Calculated properties

Task: estimate the r²SCAN result for MgPbSi2Sb4 (I-4) (lattice fixed to that of MgCdSi2Sb4).
Answer: DOS near EF (about ±0.2 eV) 0.341 states/eV per atom

Q: What does GGA-PBEsol give for CaHf2Ir2 (I4/mmm) (lattice fixed to that of CaNb2Ir2)?
A: The DOS near EF (about ±0.2 eV) is 0.663 states/eV per atom, the ħω_p (directional average) is 3.849 eV, the basal-plane Drude plasma energy ħω_p is 3.444 eV, the c-axis Drude plasma frequency is 4.553 eV, the ρ0λ averaged over transport directions is 14.98 10⁻¹⁶ Ω m² and the basal-plane resistivity scaling figure of merit (ρ0λ) is 18.03 10⁻¹⁶ Ω m².

Q: What does HSE give for HfNb2WN4 (Pmm2)?
A: The DOS near EF (about ±0.2 eV) is 0.087 states/eV per atom.

Task: estimate the DFT-LDA result for AlB2-type TiB2 (P6/mmm).
Answer: DOS near EF (about ±0.2 eV) 0.136 states/eV per atom

Q: What does HSE give for SrMgRh2N2 (P4/mmm)?
A: The DOS near EF (about ±0.2 eV) is 0.285 states/eV per atom.

Q: What does r2SCAN+rVV10 give for Pt2Au3 (R-3m) ((0001) plane strained biaxially by +2%)?
A: The DOS near EF (about ±0.2 eV) is 0.460 states/eV per atom.

Q: What does GGA-PBEsol give for MoIrGeSi (P4mm)?
A: The DOS near EF (about ±0.2 eV) is 0.572 states/eV per atom, the mean magnitude of the group velocity on the Fermi surface is 4.880 10⁵ m/s, the Hill-averaged shear modulus GH is 51.78 GPa, the aggregate Young's modulus Y (VRH) is 144.8 GPa, the second-order elastic constant C11 is 293.1 GPa and the second-order elastic constant C12 is 237.3 GPa.

Q: What does DFT-LDA give for InAl3N2As2 (P3m1) (under +3.6% shear between [1-100] and [11-20])?
A: The DOS near EF (about ±0.2 eV) is 0.085 states/eV per atom, the strain-induced change in total energy is 2.652 meV atom⁻¹ and the shear stress is 1.329 GPa.

Q: What does HSE12s give for Zr2Al3Ge (Pmm2)?
A: The DOS near EF (about ±0.2 eV) is 0.387 states/eV per atom.

Task: estimate the DFT-LDA result for bcc Ta (+1% strain applied along the [001] axis).
Answer: DOS near EF (about ±0.2 eV) 1.304 states/eV per atom, mean magnitude of the group velocity on the Fermi surface 6.240 10⁵ m/s, strain-induced change in total energy 0.909 meV atom⁻¹, longitudinal stress in uniaxial tension (+) or compression (−) 1.702 GPa, ħω_p (directional average) 8.972 eV and basal-plane Drude plasma energy ħω_p 9.020 eV
Measurements on unstrained Ta (Im-3m) find a plasma energy of 7.2 eV (295 K, Drude fit).

Q: What does HSE give for MnCo2Ge (Fm-3m)?
A: The DOS near EF (about ±0.2 eV) is 0.480 states/eV per atom, the spin polarization around the Fermi energy is -30.94 % and the maximum site-projected spin moment is 3.660 μ_B.
In experiments on MnCo2Ge (Fm-3m), the ordered moment is 3.25 μB (for Mn, XMCD).

Task: estimate the SCAN result for Ru3Mo3Al2 (R32).
Answer: DOS near EF (about ±0.2 eV) 0.691 states/eV per atom

Q: What does DFT-LDA give for Zr3Te4 (R-3m)?
A: The DOS near EF (about ±0.2 eV) is 0.790 states/eV per atom.

Task: estimate the rSCAN result for HfCuRhIn (F-43m).
Answer: DOS near EF (about ±0.2 eV) 0.571 states/eV per atom and mean magnitude of the group velocity on the Fermi surface 4.472 10⁵ m/s

Task: estimate the HSE result for YScHf (I4mm).
Answer: DOS near EF (about ±0.2 eV) 1.116 states/eV per atom and mean magnitude of the group velocity on the Fermi surface 2.698 10⁵ m/s

Task: estimate the r²SCAN result for HfTaMoRu (P4mm).
Answer: DOS near EF (about ±0.2 eV) 0.707 states/eV per atom, mean magnitude of the group velocity on the Fermi surface 4.193 10⁵ m/s, ħω_p (directional average) 5.624 eV, basal-plane Drude plasma energy ħω_p 5.854 eV, c-axis Drude plasma frequency 5.132 eV and ρ0λ averaged over transport directions 8.625 10⁻¹⁶ Ω m²